Crystal & Space group & Case & Theory & Remark & Result & lab value \\
\hline
VB3 & #166 & - & DFT-r2SCAN & without LO-TO splitting & highest-frequency Γ mode without LO–TO splitting 936 cm^-1 & - \\
ScAlRu2 & #225 & - & PET-OMAD-S (machine-learned potential) & - & speed of sound (shear waves, polycrystal) 2.935 km/s; θ_D from elastic constants 401.3 K & - \\
Be3ZnAt8 & #5 & - & rVV10 & - & frequency of the highest optical mode at Γ in the computed cell 410.3 cm^-1; formation energy referenced to the Ibam phases of BeAt2 and ZnAt2 5.165 meV per atom & - \\
K2BeO2 & #139 & - & DFT-PBEsol & - & CBM effective mass 0.49 mₑ & - \\
V2Ag3Zn & #123 & - & r2SCAN+rVV10 & not the ground state; doubtful & volume 15.1 Å³ per atom & - \\
NaCaAt3 & #194 & pressurized to 1 GPa & DFT-PBEsol & without LO-TO splitting & highest-frequency Γ mode without LO–TO splitting 251 cm^-1 & - \\
Na2Li2SnO4 & C2/m & +3% uniaxial strain along [100] & DFT (LDA) & - & calculated VBM–CBM gap 2.09 eV & - \\
Ta2MoCN2 & #6 & - & HISS & - & DOS within ~0.2 eV of E_F 0.103 states/eV per atom & - \\
TaRuP & #216 & - & DFT-HSE06 & - & calculated minimum vertical band gap 2.300 eV & - \\
NbOI3 (niobium(V) oxytriiodide) & #12 & - & rVV10 & - & volume 31.3 Å³ per atom & - \\
Pb7S5Se2 & #160 & - & PET-OMAD-S (machine-learned potential) & - & lowest Γ-point phonon frequency excluding acoustic modes (imaginary reported as negative) 24.01 cm^-1 & - \\
Cu2Ga2S3Se & #8 & - & DFT-HSE06 & - & calculated VBM–CBM gap 1.23 eV & CuGaS1.5Se0.5 (alloy, I-42d): band gap = 2.29 eV (experimental value quoted from Samanta) \\
Ba2Nb2O7 & #12 & +1.5% uniaxial deformation along [010] & DFT-PBEsol & - & calculated VBM–CBM gap 4.33 eV & - \\
Hg2Zn3STe4 & #160 & - & HISS & - & calculated VBM–CBM gap 0.82 eV & - \\
Cd4SSe2Te & R3m & - & DFT-HSE06 & - & calculated VBM–CBM gap 0.84 eV & - \\
FrRbKNaOBr2 & Imm2 & - & PET-MAD-S 1.6+D3(BJ) (machine-learned potential) & - & volume 32.1 Å³ per atom & - \\